First-principles data

crystal & symmetry & case & theory & result & experiment \\
\hline
Al$_3$La$_2$Ru$_2$ & C2/m, No. 12 & 99Ru Mössbauer spectrum & r²SCAN & Ru isomer shift relative to Ru metal -0.12 mm/s; Mössbauer quadrupole coupling of ruthenium 0.97 mm/s; EFG V$_{zz}$ (Ru) 12.5 ×10²¹ V/m²; Ru quadrupolar asymmetry parameter η$_Q$ 0.98 & - \\
F$_7$I & Aea2, No. 41 & - & r2SCAN+rVV10 & calculated lowest direct bandgap 2.76 eV; bandgap calculated with spin–orbit coupling (SOC) 2.68 eV & - \\
AuCuGaPd & Pmmm, No. 47 & - & r²SCAN & real part of the relative permittivity at 633 nm -4.9; ε″(633 nm) 15 & - \\
Fr2NbAtBr5 & I4mm & - & HSE06 & calculated energy gap 1.2 eV & - \\
As$_3$C$_3$Ta$_2$V$_4$ & C2/c, No. 15 & - & r²SCAN & mean net atomic charge of Ta from Bader analysis 1.71 e; mean net atomic charge of V from Bader analysis 1.33 e; mean net atomic charge of C from Bader analysis -1.87 e; mean net atomic charge of As from Bader analysis -1.03 e & - \\
C$_{12}$H$_{12}$Cu$_2$N$_8$ & P2$_1$/c, No. 14 & - & r2SCAN+rVV10 & electron effective mass along a direction 6° from [100] 19 m_e; effective electron mass in the b direction 36 m_e & - \\
F$_9$Li$_2$PdRb$_3$ & P$\bar{3}$m1, No. 164 & - & r2SCAN shifted to the HSE06 gap & n(0) 1.57; ε$_{inf}$ 2.46; refractive index at 589 nm 1.59; optical birefringence (λ → ∞) 0.015; birefringence at 589 nm 0.020; Abbe coefficient 32 & - \\
Ba2BiAlSe5 & Cmc21 & - & r2SCAN+rVV10 & m$_e$* along a 0.20 m_e; c-axis electron effective mass 2.2 m_e; effective electron mass in the b direction 6.4 m_e & - \\
F$_{16}$H$_4$Sb$_2$Zn & P$\bar{1}$, No. 2 & - & r2SCAN+rVV10 & m$_e$* (DOS) 0.80 m_e; CB effective density of states at 300 K 1.8e+19 per cm³; gap to the next-higher conduction band 0.92 eV; effective mass of holes 18 m_e; DOS effective mass m*$_{DOS}$ (holes) 18 m_e; effective density of states for holes at T = 300 K 1.9e+21 per cm³ & - \\
CaLiO$_3$Tl & P2$_1$/m, No. 11 & - & r²SCAN & Li–O nearest-neighbor distance 1.86 angstrom; Tl–O nearest-neighbor distance 2.20 angstrom; Ca–O nearest-neighbor distance 2.36 angstrom & - \\
AgLa$_3$Y$_4$ & P4/mmm, No. 123 & - & r²SCAN & imaginary dielectric function ε$_2$ (interband only) at 3 eV 11; imaginary dielectric function ε$_2$ (interband only) at 5 eV 3.8 & - \\
F$_9$MgMn$_2$Rb$_3$ & P$\bar{3}$m1, No. 164 & - & r2SCAN+U & Mg–F nearest-neighbor distance 2.01 angstrom; Mn–F nearest-neighbor distance 2.12 angstrom; Rb–F nearest-neighbor distance 2.95 angstrom & - \\
orthorhombic CoSb$_2$ & - & - & r²SCAN & size of the Sb NMR quadrupolar coupling C$_Q$ 263 MHz; max. NQR freq. (Sb) 77.2 MHz & - \\
Ba$_2$Na$_3$PaSe$_6$ & C2/m, No. 12 & - & r2SCAN+rVV10 & mean net atomic charge of Na from Bader analysis 0.86 e; mean net atomic charge of Ba from Bader analysis 1.42 e; mean net atomic charge of Pa from Bader analysis 2.20 e; mean net atomic charge of Se from Bader analysis -1.27 e & - \\
YFe5 & F-43m & - & r²SCAN & volume 14 Å3/atom & YFe5 (P6/mmm): volume 13.90 Å³/atom (diffraction) \\
CaY2Ag3In3 & Amm2 & - & r²SCAN & mean net atomic charge of Ca from Bader analysis 1.37 e; mean net atomic charge of Y from Bader analysis 1.64 e; mean net atomic charge of Ag from Bader analysis -1.13 e; mean net atomic charge of In from Bader analysis -0.42 e & - \\
monoclinic CrCeSr2O6 & P2_1/c & - & r2SCAN+U & Cr–O nearest-neighbor distance 1.90 angstrom; Ce–O nearest-neighbor distance 2.18 angstrom; Sr–O nearest-neighbor distance 2.55 angstrom & - \\
Ti2NbGa2 & P4/mbm & - & r²SCAN & plasma energy 3.36 eV; rms Fermi velocity ⟨v_F²⟩^(1/2) 2.75 ×10⁵ m/s; product of resistivity and mean free path 13.0 ×10⁻¹⁶ Ω m²; minimum unscreened plasma frequency 2.74 eV; plasma frequency along the direction where it is highest 4.34 eV; best-axis ρλ 8.13 ×10⁻¹⁶ Ω m² & - \\
Rh$_2$Si$_2$Yb & I4/mmm, No. 139 & - & r²SCAN & mean net atomic charge of Yb from Bader analysis 1.51 e; mean net atomic charge of Rh from Bader analysis -1.06 e; mean net atomic charge of Si from Bader analysis 0.30 e & - \\
BrF$_2$U & Cmcm, No. 63 & - & r2SCAN+U & ΔE$_f$ -3.3 eV atom⁻¹ & - \\
CaCuSn & P$\bar{6}$m2, No. 187 & - & r²SCAN & Ca 3d PDOS at E$_F$ (states/eV/Ca atom) 0.21; Cu 3d PDOS at E$_F$ (states/eV/Cu atom) 0.072; Sn 5s PDOS at E$_F$ (states/eV/Sn atom) 0.016; Sn 5p PDOS at E$_F$ (states/eV/Sn atom) 0.42 & - \\
Cu$_4$Ga$_2$ScTi & P4/mmm, No. 123 & - & r²SCAN & Cu quadrupolar asymmetry parameter η$_Q$ 0.85; size of the Cu NMR quadrupolar coupling C$_Q$ 1.52 MHz; max. NQR freq. (Cu) 0.847 MHz & - \\
P$_4$Rh$_7$Y$_3$ & C2/m, No. 12 & - & r²SCAN & imaginary dielectric function ε$_2$ (interband only) at 0.5 eV 49; imaginary dielectric function ε$_2$ (interband only) at 0.75 eV 32; imaginary dielectric function ε$_2$ (interband only) at 1 eV 27; imaginary dielectric function ε$_2$ (interband only) at 1.25 eV 28; imaginary dielectric function ε$_2$ (interband only) at 1.5 eV 26; imaginary dielectric function ε$_2$ (interband only) at 2 eV 21 & - \\
C$_8$H$_{20}$F$_4$O$_4$Te & P2$_1$, No. 4 & - & r2SCAN+rVV10 & ΔE$_f$ -0.6 eV atom⁻¹ & - \\
IrMoNb$_{14}$ & P4/mmm, No. 123 & - & r²SCAN & C$_{abs}$/V of a small sphere in water (400–700 nm) 12 μm²/μm³; C$_{abs}$/V of a small sphere in water (700–1350 nm) 3.8 μm²/μm³ & - \\
Gd$_3$La$_{13}$O$_{24}$ & P1, No. 1 & - & r²SCAN & La 5d electron count per atom (filled states) 1.2; centroid of the occupied La 5d PDOS (E$_{VBM}$ = 0) -1.66 eV; La 4f electron count per atom (filled states) 0.2; centroid of the occupied La 4f PDOS (E$_{VBM}$ = 0) -0.80 eV; Gd 5d electron count per atom (filled states) 1.2; centroid of the occupied Gd 5d PDOS (E$_{VBM}$ = 0) -1.63 eV & - \\
At$_6$Cs$_2$LiYb & Fm$\bar{3}$m, No. 225 & - & r2SCAN+rVV10 & net magnetic moment μ 0.0 μB/atom & - \\
Bi$_3$SiTe$_4$Y$_8$ & R$\bar{3}$m, No. 166 & - & r2SCAN+rVV10 & Y 4d electron count per atom (filled states) 2.1; Si 3p electron count per atom (filled states) 3.3; DOS-weighted average of E − E$_F$ over occupied Si 3p states -2.10 eV; Bi 6s electron count per atom (filled states) 1.6; DOS-weighted average of E − E$_F$ over occupied Bi 6s states -11.46 eV; Bi 6p electron count per atom (filled states) 3.9 & - \\
Sn3Br5F & C2/m & - & r2SCAN+rVV10 & Sn–F nearest-neighbor distance 2.25 angstrom; Sn–Br nearest-neighbor distance 2.66 angstrom & - \\
Cu3RhF9 & Cc & - & HSE06 & largest sphere-integrated Cu moment magnitude 0.83 μ_B & - \\
CoSn$_2$Zr$_3$ & Pnma, No. 62 & - & r²SCAN & DOS at E$_F$ with SOC 0.57 per eV per atom & - \\
K$_3$O$_6$PaSr$_2$ & C2/m, No. 12 & - & r2SCAN shifted to the HSE06 gap & n(589 nm, E ⊥ ab) 1.75; refractive index at 589 nm for light polarized along b 1.79; refractive index for 589 nm light polarised parallel to the a-axis 1.80 & - \\